At the HSE06 level, the (110) surface of half-Heusler ScNiSb (space group F-43m) (12.8 Å film) shows a calculated VBM–CBM gap of 0.5 eV. As measured, bulk ScNiSb (F-43m) has a band gap of 0.38 eV (Arrhenius fit of resistivity). At the HSE06 level, a (110) slab of monoclinic MgMnBi2S4Br2 (space group C2/m) (11.1 Å thick film) (remark: not the ground state) shows a surface energy of 0.3 J/m2.